Within r2SCANh, RbSn2Br5 (I4/mcm) is found to have a heat of formation of -1.17 eV per atom.
Experiment gives SmFeO3 (Pnma) a formation enthalpy of -1355 kJ/mol, or -2.809 eV/atom (298.15 K, solid-state electrochemical cells and DSC). Within r2SCANh, orthoferrite samarium ferrite (Pnma) is found to have a heat of formation of -2.88 eV per atom.
In the lab, K2O (Fm-3m) shows a formation enthalpy of -363 kJ/mol (cubic). Within LAK, antifluorite K2O (Fm-3m) is found to have a heat of formation of -1.22 eV per atom.
holmium diboride (P6/mmm) was studied in DFT-PBEsol, where its heat of formation equals -0.65 eV per atom.
ferroelectric strontium bismuth niobium oxide was studied in DFT (r2SCAN), where its heat of formation equals -2.50 eV per atom.
In the lab, ZnAs2 (P21/c) shows a formation enthalpy of -41.8 kJ/mol (single crystal, 298.15 K). monoclinic zinc diarsenide was studied in MS2, where its heat of formation equals -0.14 eV per atom.
KIn(TeO3)2 (Pnma) was studied in r2SCAN0, where its heat of formation equals -1.46 eV per atom.
RbCoF3 (Pm-3m) was studied in PBE0, where its heat of formation equals -2.70 eV per atom.
Within vdW-DF-cx, half-Heusler TiNiSb is found to have a heat of formation of -0.51 eV per atom.
Within DFT (r2SCAN), Fe2MnGa (Fm-3m) is found to have a heat of formation of -0.05 eV per atom.
Experimentally, MoOCl2 (C2/m) has a formation enthalpy of -126 kcal/mol (298 K). Within DFT (r2SCAN), molybdenum oxide dichloride (C2/m) is found to have a heat of formation of -1.52 eV per atom.
In experiments on ZnBr2 (I41/acd), the formation enthalpy is -78.6 kcal/mol (298 K). Within DFT-PBEsol, zinc dibromide (I4_1/acd) is found to have a heat of formation of -0.86 eV per atom.
As measured, AgInTe2 (I-42d) has a formation enthalpy of -123 kJ/mol. chalcopyrite silver indium ditelluride was studied in BEEF-vdW, where its heat of formation equals -0.28 eV per atom.
AlB2-type LuB2 (P6/mmm) was studied in optB88-vdW, where its heat of formation equals -0.72 eV per atom.
Eu3Fe5O12 (Ia-3d) was studied in HSE06+D3, where its heat of formation equals -2.34 eV per atom.
As measured, Ni2SiO4 (Fd-3m) has a formation enthalpy of -328 kcal/mol (spinel, 298 K). Within r2SCAN+U, nickel(II) orthosilicate spinel is found to have a heat of formation of -2.05 eV per atom.
Dy4GaSbS9 (Aea2) was studied in r2SCAN0, where its heat of formation equals -1.89 eV per atom.
Within BEEF-vdW, CsCdAuS2 (Cmme) is found to have a heat of formation of -0.78 eV per atom.
In the lab, FeSe2 (Pnnm) shows a formation enthalpy of -108.7 kJ/mol (powder, 298.15 K, assessed thermochemical data). marcasite-type iron diselenide (Pnnm) was studied in DFT (LDA), where its heat of formation equals -0.48 eV per atom.
Within PBE0, Ru3Sn7 (Im-3m) is found to have a heat of formation of -0.29 eV per atom.
Experimentally, MnAs (P63/mmc) has a formation enthalpy of -14 kcal/mol (298 K). Within MS2, α-manganese monoarsenide is found to have a heat of formation of -0.34 eV per atom.
As measured, VB2 (P6/mmm) has a formation enthalpy of -203.67 kJ/mol (298 K). Within vdW-DF3-opt2, AlB2-type vanadium diboride (P6/mmm) is found to have a heat of formation of -0.76 eV per atom.
Measurements on Co2TiSi (Fm-3m) find a formation enthalpy of -0.6364 eV/atom (powder, 298 K, high-temperature direct synthesis calorimetry). L21 Co2TiSi was studied in BEEF-vdW, with its ensemble's spread, where its heat of formation equals -0.65 eV per atom.
tetragonal sodium tetrathioantimonate (P-42_1c) was studied in vdW-DF2, where its heat of formation equals -0.89 eV per atom.
When Pd3Si (Pnma) is measured, the formation enthalpy is -252.3 kJ/mol. Fe3C-type Pd3Si was studied in rVV10, where its heat of formation equals -0.53 eV per atom.
Within rVV10, niobium triselenide (P2_1/m) is found to have a heat of formation of -0.63 eV per atom.
Within SCAN, Yb2Ti2O7 (Fd-3m) is found to have a heat of formation of -3.46 eV per atom.
In experiments on CuSbS2 (Pnma), the formation enthalpy is -0.3288 eV/atom (powder, 298 K, EMF with a Cu+ solid electrolyte). chalcostibite copper antimony disulphide (Pnma) was studied in DFT (r2SCAN), where its heat of formation equals -0.32 eV per atom.
When ZrCo2 (Fd-3m) is measured, the formation enthalpy is -107 kJ/mol, or -0.371 eV/atom (298 K, direct synthesis calorimetry). C15 ZrCo2 (Fd-3m) was studied in DFT (r2SCAN), where its heat of formation equals -0.22 eV per atom.
In the lab, InBr3 (C2/m) shows a formation enthalpy of -97.2 kcal/mol (298 K). indium tribromide (C2/m) was studied in r2SCAN+rVV10, where its heat of formation equals -1.01 eV per atom.
As measured, Bi4GeTe7 (P-3m1) has a formation enthalpy of -191 kJ/mol, or -0.165 eV/atom. Bi4GeTe7 (P-3m1) was studied in DFT (r2SCAN), where its heat of formation equals -0.22 eV per atom.
When MoBr3 (phase not stated) is measured, the formation enthalpy is -284 kJ/mol (298 K). molybdenum(III) bromide (Pmmn) was studied in PET-OMat (a learned potential that was trained on PBE), at its own relaxed structure and not DFT's (remark: in space group P6_3/mcm), where its heat of formation equals -0.58 eV per atom.